{"compound": "Nb3SeTe8", "space_group": "No. 12", "method": "r2SCAN+D3(BJ)", "remark": "without LO-TO splitting", "ω_max(Γ) [1/cm]": 241}
{"compound": "Mo2PtAu", "space_group": "No. 65", "method": "DFT (PBEsol)", "remark": "without LO-TO splitting", "ω_max(Γ) [1/cm]": 200}
{"compound": "Pd5Sn", "space_group": "C2/m", "system": "-3% biaxial strain in the (010) plane", "method": "DFT (PBEsol)", "remark": "without LO-TO splitting", "ω_max(Γ) [1/cm]": 232}
{"compound": "Au4AgIn", "space_group": "C2/m", "method": "DFT (PBEsol)", "remark": "without LO-TO splitting", "ω_max(Γ) [1/cm]": 158}
{"compound": "Ag2ScGaSSe3", "space_group": "No. 1", "method": "DFT (PBEsol)", "remark": "without LO-TO splitting", "ω_max(Γ) [1/cm]": 350}
{"compound": "InSn", "space_group": "No. 123", "system": "+2% uniaxial strain along [100], other dimensions held", "method": "optPBE-vdW", "remark": "without LO-TO splitting", "ω_max(Γ) [1/cm]": 79}
{"compound": "CsSiS3", "space_group": "No. 2", "system": "on the lattice of CsSiSe3", "method": "HISS+SOC", "remark": "without LO-TO splitting", "ω_max(Γ) [1/cm]": 676}
{"compound": "CoRh3O8", "space_group": "No. 166", "method": "r2SCAN+rVV10", "remark": "without LO-TO splitting", "ω_max(Γ) [1/cm]": 555}
{"compound": "Na4ZnAs2", "space_group": "No. 166", "method": "hybrid DFT (HSE06)", "remark": "without LO-TO splitting", "ω_max(Γ) [1/cm]": 328}
{"compound": "Ba2ZrPbO6", "space_group": "No. 87", "method": "DFT (LDA)", "remark": "without LO-TO splitting", "ω_max(Γ) [1/cm]": 744}
{"compound": "RuAgZnSn", "space_group": "No. 216", "method": "HSEsol", "remark": "doubtful: differences from other cells or methods may come from unequal k-meshes, smearings or other settings; without LO-TO splitting", "ω_max(Γ) [1/cm]": 176}
{"compound": "CaMg5Se6", "space_group": "No. 12", "system": "+1% biaxial strain in the (100) plane", "method": "DFT (r2SCAN)", "remark": "without LO-TO splitting", "ω_max(Γ) [1/cm]": 314}
{"compound": "In2GaAlSb4", "space_group": "Amm2", "method": "PET-OMAD-S (machine-learned potential)", "remark": "without LO-TO splitting", "ω_max(Γ) [1/cm]": 295}
{"compound": "ScVO4", "space_group": "P2/c", "method": "DFT (PBEsol)", "remark": "without LO-TO splitting", "ω_max(Γ) [1/cm]": 846, "experiment": "ScVO4 (I41/a): highest zone-centre phonon = 826.1 cm⁻¹ (powder, Raman)"}
{"compound": "α-Sr2VO4", "space_group": "I4/mmm", "method": "MACE-MPA-0 (machine-learned potential)", "remark": "without LO-TO splitting", "ω_max(Γ) [1/cm]": 455, "experiment": "highest zone-centre phonon = 605 cm⁻¹ (polycrystal, 280 K, Lorentz fit to infrared reflectivity)"}
{"compound": "Ta4Pt", "space_group": "No. 69", "method": "EAM (force field)", "remark": "doubtful: it relaxed to a cell whose proportions differ from the given one's by over 8%; without LO-TO splitting", "ω_max(Γ) [1/cm]": 162}
{"compound": "MgRu2ZnGa2", "space_group": "No. 164", "method": "PET-MAD-S 1.6 (machine-learned potential)", "remark": "without LO-TO splitting", "ω_max(Γ) [1/cm]": 333}
{"compound": "RbTaF3", "space_group": "No. 221", "system": "-2.25% biaxial strain in the (001) plane, other dimensions held", "method": "DFT (PBEsol)", "remark": "without LO-TO splitting", "ω_max(Γ) [1/cm]": 508}
{"compound": "LaHg3Al", "space_group": "I4mm", "method": "DFT (PBEsol)", "remark": "without LO-TO splitting", "ω_max(Γ) [1/cm]": 308}
{"compound": "InScO3", "space_group": "No. 161", "method": "PET-OMAD-S (machine-learned potential)", "remark": "without LO-TO splitting", "ω_max(Γ) [1/cm]": 615}
{"compound": "Cs2Na2HgAs2", "space_group": "R-3m", "method": "PET-OMat-S+D3(BJ) (machine-learned potential)", "remark": "without LO-TO splitting", "ω_max(Γ) [1/cm]": 234}
{"compound": "CdBe3S3Se", "space_group": "No. 25", "system": "+3% uniaxial strain along [100]", "method": "MACE-MPA-0 (machine-learned potential)", "remark": "without LO-TO splitting", "ω_max(Γ) [1/cm]": 561}
{"compound": "Ti3AlC", "space_group": "No. 221", "system": "+1.5% uniaxial strain along [110]", "method": "HSEsol", "remark": "without LO-TO splitting", "ω_max(Γ) [1/cm]": 741}
{"compound": "Zn2Cu", "space_group": "No. 129", "system": "-2.4% biaxial strain in the (001) plane", "method": "PET-OMat-S (machine-learned potential)", "remark": "without LO-TO splitting", "ω_max(Γ) [1/cm]": 208}
{"compound": "MgSiO3", "space_group": "No. 161", "system": "at 6 GPa", "method": "DFT (PBEsol)", "remark": "without LO-TO splitting", "ω_max(Γ) [1/cm]": 862, "experiment": "MgSiO3 (R-3) at ambient pressure: highest zone-centre phonon = 802 cm⁻¹ (powder, 293 K, Raman spectroscopy)"}
{"compound": "wurtzite-kesterite Cu2ZnSiS4", "system": "+0.75% biaxial strain in the (001) plane", "method": "DFT (r2SCAN)", "remark": "without LO-TO splitting", "ω_max(Γ) [1/cm]": 504}
{"compound": "SrV2PdO8", "space_group": "No. 147", "method": "r2SCAN+D3(BJ)-ATM", "remark": "without LO-TO splitting", "ω_max(Γ) [1/cm]": 958}
{"compound": "V4PdSi5", "space_group": "No. 123", "method": "DFT (PBEsol)", "remark": "without LO-TO splitting", "ω_max(Γ) [1/cm]": 359}
{"compound": "D022 VAl3", "system": "-0.5% biaxial strain in the (110) plane", "method": "DFT (r2SCAN)", "remark": "without LO-TO splitting", "ω_max(Γ) [1/cm]": 411}
{"compound": "Ga5As4Sb", "space_group": "No. 119", "system": "on the lattice of In5As4Sb", "method": "DFT (PBEsol)", "remark": "without LO-TO splitting", "ω_max(Γ) [1/cm]": 207}
{"compound": "TiSn2O6", "space_group": "No. 162", "system": "on the lattice of ZrSn2O6", "method": "SevenNet-l3i5 (machine-learned potential)", "remark": "without LO-TO splitting", "ω_max(Γ) [1/cm]": 584}
{"compound": "InAu2Sb", "space_group": "No. 6", "system": "+1.5% uniaxial strain along [010], other dimensions held", "method": "DFT (r2SCAN)", "remark": "without LO-TO splitting", "ω_max(Γ) [1/cm]": 139}